formula	space group	system	functional	remark	theoretical smallest direct gap [eV]	measured
Ta₂O₅ (tantalum pentoxide)	Cmmm	(010) slab, slab thickness = 13.1 Å	PBE0@PBE	-	4.406	bulk Ta2O5 (Amm2): band gap = 4.0 eV (powder, diffuse reflectance)
YNbO4	P2/c	(010) surface, 10.8 Å film	hybrid DFT (HSE06)	-	4.882	YNbO4 (C2/c): optical gap = 4.4 eV (at an unstated temperature, from Tauc plots of transmittance, on a single crystal)
anti-Ruddlesden-Popper Sr₄Sb₂O	-	-	PBE+D4	-	1.020	-
phenacite-type germanium nitride	-	(0001) slab, slab thickness = 4.6 Å	DFT (LDA)	-	0.430	-
silicon-III	-	(001) slab, 13.3-Å-thick slab passivated with hydrogen	PBE+rVV10L	doubtful: the gap is so narrow that the bands may be crossed or inverted	0.112	bulk Si (BC8, Ia-3): band gap = 0.03 eV (direct)
orthorhombic tridymite (silica)	C222₁	(110) slab, slab thickness = 4.3 Å	HSE06@PBE	-	7.345	bulk SiO2 (P42/mnm): optical gap = 8.75 eV (single crystal, 290 K, optical absorption threshold)
Sr₃P₄	Fdd2	(010) slab, slab thickness = 12.9 Å	HSE06@PBE	-	1.581	-
GeSi₂N₄	P2₁/m	(010) slab, slab thickness = 5.9 Å	HSE06@PBE	-	2.903	-
α-PbO2-type SnO2	Pbcn	(001) surface, 7.9 Å film	HSE06@PBE	-	2.158	SnO2 (Pbcn): band gap = 3.74 eV (film, optical transmission)
Li₅NaP₂	P3m1	(11-20) slab, slab thickness = 4.3 Å	hybrid DFT (HSE06)	-	1.198	-
InN	F-43m	(110) surface, 14.3 Å film	r2SCAN+rVV10	-	0.404	bulk InN (zincblende, F-43m): band gap = 0.61 eV (direct)
AlGaAs₂	Pmn2₁	(100) slab, slab thickness = 12.2 Å	HSE06@PBE	-	1.642	-
Ga2AlAsSb2	P3m1	(11-20) surface, 8.5 Å film	SCAN	-	1.090	-
SnGe₂Te₃	Cm	(010) slab, slab thickness = 6.4 Å	HSE06@PBE	-	0.909	-
WSSe	P-3m1	sheet, 1 layer	DFT (LDA)	-	1.838	WSSe (alloy, P63/mmc): optical gap = 1.77 eV (1 layer, micro-photoluminescence peak)
MgGeO₃ (magnesium metagermanate)	C2/m	(100) slab, slab thickness = 11.6 Å	HSE06@PBE	-	3.386	bulk MgGeO3 (Pbca): optical gap = 5.68 eV (polycrystal, 295 K, diffuse reflectance)
rutile titanium dioxide	-	(100) slab, slab thickness = 6.9 Å	HSEsol	-	3.709	bulk TiO2 (rutile, P42/mnm): smallest direct gap = 3.2 eV
2H-AgCoO2	P63/mmc	(11-20) surface, 7.2 Å film	HSEsol	-	1.893	-
BiSbSeTe₂	P2/m	nanosheet, 3 layers thick	HSE03	-	0.599	-
SiS₂ (silicon disulfide)	P2₁/c	-	r2SCAN+rVV10	-	3.567	-
InGa₂P₂As	Imm2	(010) slab, slab thickness = 18.0 Å	HSE06@PBE	-	1.637	-
BiSb (bismuth antimonide)	R3m	(11-20) slab, slab thickness = 11.2 Å	PBE0@PBE	doubtful: the step to a band edge, which was taken from another method's bands, may not hold here	0.909	-
HfO2	P42/nmc	(100) surface, 5.4 Å film	DFT (LDA)	-	2.516	bulk HfO2 (monoclinic, P21/c): smallest direct gap = 5.61 eV (powder, 300 K, diffuse reflectance)
ZnCdSe₂	Pmc2₁	(010) slab, slab thickness = 14.4 Å	HSE06@PBE	-	2.086	bulk ZnCdSe2 (alloy, F-43m): band gap = 2.1 eV (experimental value quoted from Adachi's 2009 compilation)